Calculated properties

With RPBE, we obtain for MgO2 in I41/amd a near-Fermi-level density of states (DOS, window half-width ≈ 0.2 eV) of 1.873 states/eV per atom and a total-energy difference E − E_Pa-3 of 826.5 meV per atom.
With PBEsol, we obtain for Co2Nb in Fd-3m a near-Fermi-level density of states (DOS, window half-width ≈ 0.2 eV) of 1.552 states/eV per atom.
With r2SCAN, we obtain for BaCaO6Ru2 in Imm2 (at the lattice parameters of BaSrRu2O6) a near-Fermi-level density of states (DOS, window half-width ≈ 0.2 eV) of 0.255 states/eV per atom, a spin polarisation in the vicinity of the Fermi level of -99.14 % and a largest on-site spin moment of 1.089 Bohr magnetons.
With PBEsol, we obtain for AuSbSn8 in C222 (+1.5% biaxial (010) strain at constant perpendicular cell length) a near-Fermi-level density of states (DOS, window half-width ≈ 0.2 eV) of 0.493 states/eV per atom.
Calculations on CoPtAl2 in P4/mmm (+1% biaxial strain in the (001) plane) with r2SCAN yield a near-Fermi-level density of states (DOS, window half-width ≈ 0.2 eV) of 0.280 states/eV per atom, a ⟨vF⟩ of 8.050 10⁵ m/s, a spin polarisation in the vicinity of the Fermi level of 23.17 % and a largest on-site spin moment of 1.020 Bohr magnetons.
With PBEsol, we obtain for CuZnZr6 in Pm-3 a near-Fermi-level density of states (DOS, window half-width ≈ 0.2 eV) of 1.083 states/eV per atom.
With PW91, we obtain for AuBiHg2 in F-43m a near-Fermi-level density of states (DOS, window half-width ≈ 0.2 eV) of 0.535 states/eV per atom and a ⟨vF⟩ of 7.774 10⁵ m/s.
Calculations on rutile ruthenium dioxide (+2.4% biaxial (001) strain at constant perpendicular cell length) with LDA yield a near-Fermi-level density of states (DOS, window half-width ≈ 0.2 eV) of 0.646 states/eV per atom.
With PBEsol, we obtain for double perovskite Ba2CoMoO6 a near-Fermi-level density of states (DOS, window half-width ≈ 0.2 eV) of 0.432 states/eV per atom, a spin polarisation in the vicinity of the Fermi level of -99.47 % and a largest on-site spin moment of 2.587 Bohr magnetons. Experiment gives Ba2CoMoO6 (Fm-3m) an ordered moment of 2 μB (for Co, 4 K, neutron diffraction).
With LDA, we obtain for antimony (Sb) in Fm-3m a near-Fermi-level density of states (DOS, window half-width ≈ 0.2 eV) of 0.680 states/eV per atom and a ⟨vF⟩ of 14.13 10⁵ m/s.
Calculations on AsMgPSi in R3m (+3% biaxial (0001) strain at constant perpendicular cell length) with PBEsol yield a near-Fermi-level density of states (DOS, window half-width ≈ 0.2 eV) of 0.347 states/eV per atom, a ⟨vF⟩ of 3.007 10⁵ m/s and an average in-plane stress (σxx + σyy)/2 (tensile > 0) of 3.140 GPa.
With PBE, we obtain for MoNbO6Sr2 in P4/mmm a near-Fermi-level density of states (DOS, window half-width ≈ 0.2 eV) of 0.228 states/eV per atom.
Calculations on S4SnV in Cmmm with PBE yield a near-Fermi-level density of states (DOS, window half-width ≈ 0.2 eV) of 0.365 states/eV per atom, a spin polarisation in the vicinity of the Fermi level of 67.34 % and a largest on-site spin moment of 1.105 Bohr magnetons.
Calculations on C15 TaV2 in Fd-3m ((001)-plane biaxial strain: +2.4%) with PBE yield a near-Fermi-level density of states (DOS, window half-width ≈ 0.2 eV) of 1.272 states/eV per atom, an energy relative to the unstrained structure of 9.794 meV per atom and an average in-plane stress (σxx + σyy)/2 (tensile > 0) of 4.724 GPa.
Calculations on Se4TiZr in P-3m1 (at the lattice parameters of ZrTiS4) with PBE yield a near-Fermi-level density of states (DOS, window half-width ≈ 0.2 eV) of 0.254 states/eV per atom.
Calculations on hexagonal BaVSe3 in P63/mmc (+1% biaxial strain in the (0001) plane) with PBEsol yield a near-Fermi-level density of states (DOS, window half-width ≈ 0.2 eV) of 0.815 states/eV per atom and a spin polarisation in the vicinity of the Fermi level of 73.73 %.